GGA-PBEsol predicts that SnGe2C3 [Imm2, no. 44] has an incompressibility of 166 GPa.
GGA-PBEsol gives ZnCd3S4 [Cm, no. 8] (+1% strain applied along the [001] axis) a mean atomic volume of 23.2 Å3/atom.
PBE+D3(BJ) predicts that Zn3SeTe2 [P3m1, no. 156] has an incompressibility of 53 GPa.
r²SCAN gives NiCu2Zn [P4/mmm, no. 123] a ΔHf of -0.12 eV atom⁻¹.
MACE-MPA-0 (machine-learned potential) predicts that rock-salt MgS [Fm-3m] has a mean atomic volume of 17.7 Å3/atom. In experiments on it, the volume is 17.61 Å³/atom (diffraction).
PW91 predicts that TmYAg2 [Fm-3m, no. 225] ((111)-plane biaxial strain: +1.5%) has a net magnetization of 0.32 μB/atom.
PET-OMat-S (machine-learned potential) predicts that Cu2GaInSe4 [I-4, no. 82] ((001)-plane biaxial strain: +2.4%) has a mean atomic volume of 24.4 Å3/atom.
GGA-PBE predicts that MgPbO3 [R3c, no. 161] (remark: doubtful: it includes the strain energy of another functional's geometry) has a ΔHf of -1.56 eV atom⁻¹.
GGA-PBE gives InGaS3 [R32] a ΔHf of -0.51 eV atom⁻¹.
HSE06 gives SnSi2O6 [C2] a calculated VBM–CBM gap of 5.22 eV.
HSE06@PBE predicts that Ga3AlO6 [R3, no. 146] ((0001)-plane biaxial strain: -1%) has a calculated VBM–CBM gap of 4.84 eV. When Al0.5Ga1.5O3 (alloy, monoclinic beta, C2/m) is measured, the band gap is 5.15 eV (film, XPS energy loss onset).
PET-OMat-S (machine-learned potential) gives LiNi2Sn [Fm-3m, no. 225] (using the MnNi2Sn cell parameters) an arithmetic mean of the Voigt and Reuss shear moduli of 21.71 GPa, a Young's modulus (Voigt–Reuss–Hill average) of 60.62 GPa, an elastic constant C11 of 99.01 GPa, an elastic constant C12 of 96.03 GPa, an elastic constant C44 of 65.40 GPa and a νH of 0.396.